| Compound | Symmetry | Case | expt. | Functional | Remark | Theoretical bandgap energy [eV] |
|---|---|---|---|---|---|---|
| (100) θ-Al2Cu surface | I4/mcm | 12.1 Å film | bulk Al2Cu (Al2Cu type, I4/mcm): band gap = 0 eV (a metal, no gap) | PBEsol | - | 0.0 |
| CaSnTe2 | P4/mmm | - | - | PBEsol | - | 0.2 |
| Mg2SnSiP4 | I-4 | - | - | HSE06@PBE | - | 2.4 |
| (0001) alpha-quartz germanium(IV) oxide surface | P3221 | 9.5 Å film | bulk GeO2 (hexagonal, quartz type, P3121): band gap = 6.6 eV | HSE06 | - | 5.2 |
| ZnAuGe2 | Pmn21 | (100) surface, 8.0 Å film | - | revPBE | - | 0.0 |
| (100) CaBe2Ge2 surface | P4/nmm | 7.9 Å film | - | WC | - | 0.0 |
| InGaS3 | C2/m | (001) surface, 7.0 Å film | bulk InGaS3 (P61): band gap = 2.73 eV (imaging spectroscopic ellipsometry) | HSE06@PBE | doubtful: a label or description may not fit the structure that was computed | 2.6 |
| (11-20) InBPSb surface | P3m1 | 3.9 Å film | - | PBEsol | - | 0.9 |
| InGa2As3 | Cmc21 | - | - | HSE06@PBE | - | 0.9 |
| CdSb (cadmium monoantimonide) | Pbca | (010)-oriented surface, 4.1 Å film | bulk CdSb (Pbca): band gap = 0.46 eV | PBEsol | - | 0.9 |
| (100) CuTiGe surface | Cmcm | 5.6 Å film | - | PBEsol | - | 0.0 |
| ZnGa2S4 | I-42m | (101) surface, 4.7 Å film | - | HSE06@PBE | - | 3.3 |
| CuFeI4 | P2/m | sheet, 1 layer | - | LDA | - | 0.0 |
| (001) rock-salt tantalum(IV) carbide surface | - | 17.9 Å film | - | LDA | - | 0.0 |
| HfSn2Se6 | C2/m | - | - | GLLB-SC | - | 0.5 |
| HfPtS4 | P2/m | ultrathin sheet, 2 layers | - | LDA | doubtful: the cells may differ in a second way, such as a distortion that only some of them made, so their differences needn't come from the stated change | 0.9 |